First-principles data

According to DFT-PBE, siderite (FeCO3) has a high-frequency dielectric constant of 7.71.
According to PBE0, BaEr2ZnO5 (Pnma) has a high-frequency dielectric constant of 3.96.
According to r2SCAN+D3, perovskite SmScO3 has a high-frequency dielectric constant of 4.47.
At the r2SCAN+D3 level, chalcostibite CuSbS2 shows a high-frequency dielectric constant of 12.3.
According to r2SCAN with spin-orbit coupling, by independent particles and with the shift to HSE06's gap, rutile SnO2 (P4_2/mnm) (at the r2SCAN geometry) has a high-frequency dielectric constant of 3.75. Experimentally, SnO2 (P42/mnm) has an electronic permittivity of 4.05 (average over crystal directions).
According to r2SCAN+D3, ZnTe has a high-frequency dielectric constant of 7.83. In the lab, it shows an electronic permittivity of 7.28.
According to DFT-HSE06, Y3Fe5O12 (Ia-3d) (on the r2SCAN+D3 structure) (remark: on the structure from r²SCAN+D3) has a high-frequency dielectric constant of 4.61. Experimentally, it has an electronic permittivity of 5 (garnet, approximate value).
At the r2SCANh level, rock-salt LiCl (Fm-3m) shows a high-frequency dielectric constant of 2.80. Measurements on it find an electronic permittivity of 2.78.
At the DFT-r2SCAN level, YAP (YAlO3) (crystal structure from r2SCAN with D4 dispersion) shows a high-frequency dielectric constant of 3.84. Measurements on it find an electronic permittivity of 3.677 (orthorhombic distorted perovskite (Pbnm), single crystal, along a, 300 K, spectroscopic ellipsometry).
At the DFT-r2SCAN level, rutile ZnF2 (P4_2/mnm) (crystal structure from r2SCAN with D4 dispersion) shows a high-frequency dielectric constant of 2.42.
According to RPBE, TlCl (Pm-3m) has a high-frequency dielectric constant of 4.39. As measured, it has an electronic permittivity of 5 (square of refractive index, labelled sodium D line).
According to DFT (LDA), BaSm2ZnO5 (Pnma) has a high-frequency dielectric constant of 4.74.
According to B3LYP, rutile MgF2 (P42/mnm) has a high-frequency dielectric constant of 1.91. When MgF2 (P42/mnm) is measured, the electronic permittivity is 1.9 (rutile).
According to HSE06+D3, seligmannite PbCuAsS3 has a high-frequency dielectric constant of 8.28.
According to PBE+D3, GdAlO3 perovskite (Pnma) has a high-frequency dielectric constant of 4.52.
According to B3LYP, trirutile ZnTa2O6 has a high-frequency dielectric constant of 4.73.
According to DFT-r2SCAN, perovskite BaZrS3 (Pnma) has a high-frequency dielectric constant of 8.21.
At the DFT-PBE level, KTiO(AsO4) (Pna21) shows a high-frequency dielectric constant of 3.72.
According to revPBE, antimonselite (Sb2Se3) (remark: it relaxed far from the starting structure) has a high-frequency dielectric constant of 8.83. Measurements on it find an electronic permittivity of 15.1 (Sb2S3 type, single crystal, along c, 300 K, infrared reflectivity).
At the PBE+D3 level, beta-Mg2Si shows a high-frequency dielectric constant of 14.9. In experiments on it, the electronic permittivity is 13.3 (300 K, quoted from Madelung's handbook).
According to DFT-r2SCAN, scheelite-type CaWO4 has a high-frequency dielectric constant of 3.61. Measurements on it find an electronic permittivity of 3.5 (single crystal, along c).
At the revPBE level, bromellite (BeO) shows a high-frequency dielectric constant of 3.10. Experimentally, it has an electronic permittivity of 3 (wurtzite).
At the DFT-PBEsol level, InBr (Cmcm) (structure relaxed with r2SCAN+rVV10) (remark: on the structure from r²SCAN+rVV10) shows a high-frequency dielectric constant of 8.33. In experiments on it, the electronic permittivity is 6.5.
At the HSE06+D3 level, Ca2InNbO6 (P21/c) shows a high-frequency dielectric constant of 4.11.